DFT results

willemite-II silicon nitride [I-43d] / MACE-MPA-0 (machine-learned potential) (remark: without LO-TO splitting) / highest optical phonon frequency at Γ: 919 cm-1 [measured: Si3N4 (P63/m): highest zone-centre phonon 1047 cm⁻¹ (Raman)]
tetragonal NbScSr2O6 [I4/m] / revTPSS (remark: doubtful) / electron effective mass: 0.81 m_e
orthorhombic HgLi2GeO4 [C222_1], -1.5% uniaxial strain along [010] / HSE06@PBE / computed bandgap: 3.0 eV
wurtzite SiGe [P63mc] / DFT-LDA / bulk modulus: 86 GPa
trigonal MoWS2Te2 [P3m1], -1.5% biaxial strain in the (0001) plane / PBE0@PBE / computed Eg^dir: 2.526 eV
α′-FeCo / r2SCAN+rVV10 / average DOS within approximately ±0.2 eV of the Fermi level: 0.326 states/eV per atom / average Fermi velocity: 6.931 10⁵ m/s / spin polarization around the Fermi energy: -20.53 % / Hill-averaged shear modulus GH: 117.7 GPa / E_Hill: 296.1 GPa / C11: 311.0 GPa
monoclinic HfZrMg4O8 [C2/m] / WC / computed Eg^dir: 4.046 eV
rock-salt SrO [Fm-3m] / rev-vdW-DF2 / Γ-point frequency of the computational cell's topmost phonon branch: 313.6 cm-1
rhombohedral Ga3ScO6 [R3] / DFT (PBEsol) / average volume per atom: 10 Å³/atom
tetragonal ZnCdS2 [P-4m2], +2% uniaxial strain along [110] / DFT (PBE) / average volume per atom: 23 Å³/atom
orthorhombic Pb2MgS2Se [Imm2] / MACE-MPA-0 (machine-learned potential) / ΔEf: -0.8 eV per atom
InGaSe2 [P63mc] / PET-OMAD-S+D3(BJ) (machine-learned potential) / Hill-averaged shear modulus GH: 16.23 GPa / E_Hill: 42.20 GPa / C11: 75.76 GPa / C12: 26.93 GPa / C13: 15.13 GPa / C33: 57.17 GPa
orthorhombic Sn2Pb2Ag [Ccc2] / r2SCAN meta-GGA / ΔEf: 0.1 eV per atom
cubic TaBaO3 [Pm-3m], +1% biaxial strain in the (111) plane / DFT (PBEsol) / average volume per atom: 14 Å³/atom
monoclinic Ti3VSi3Ge [Pm] / optB86b-vdW (remark: doubtful: it includes the strain energy of another functional's geometry) / ΔEf: -0.6 eV per atom
orthorhombic GeSi3O8 [Immm], -4.5% uniaxial strain along [010] / rigid-ion Morse (force field) / average volume per atom: 8 Å³/atom